DFT results

BaCaTi2O6 (Amm2) was studied in DFT (PBEsol), where its calculated Eg equals 2.09 eV.
HfCo2Cu (P3m1) (lattice fixed to that of TiCo2Cu) was studied in DFT (PBEsol), where its calculated Eg equals 0.00 eV.
Cs2Ag2SiGeO6 (C2) was studied in DFT (PBEsol), where its calculated Eg equals 1.54 eV.
Within DFT (PBEsol), Ta2MoCo9 (R-3m) (+1.6% [0001] uniaxial strain, lateral dimensions fixed) is found to have a calculated Eg of 0.00 eV.
RbKO (P4/nmm) was studied in DFT-LDA, where its calculated Eg equals 1.89 eV.
Within rev-vdW-DF2, ordered MoSe1.25Te0.75 (Pm) is found to have a calculated Eg of 0.70 eV.
Within HSEsol, VCl (Fm-3m) (remark: not the ground state) is found to have a calculated Eg of 0.00 eV.
Within r2SCAN meta-GGA, W3ReSe6Te2 (Pmm2) is found to have a calculated Eg of 0.00 eV.
zinc-blende GaP (F-43m) (ε_biax = +2% in the (110) plane) was studied in PBEsol0, where its calculated Eg equals 2.66 eV. Measurements on GaP (F-43m) find a band gap of 2.25 eV (p-type).
Within HSEsol, body-centered cubic Ag3PO4 is found to have a calculated Eg of 1.68 eV.
Within HSE06 hybrid DFT, Ba2ZrTiO6 (Amm2) (biaxially strained by +3% in the (001) plane, cell otherwise fixed) is found to have a calculated Eg of 4.30 eV. When unstrained Ba2ZrTiO6 (alloy, Pm-3m) is measured, the band gap is 3.3 eV (diffuse reflectance).
GeSi2N4 (Cc) (ε_biax = +0.5% in the (010) plane) was studied in HSE06@PBE, where its calculated Eg equals 4.52 eV.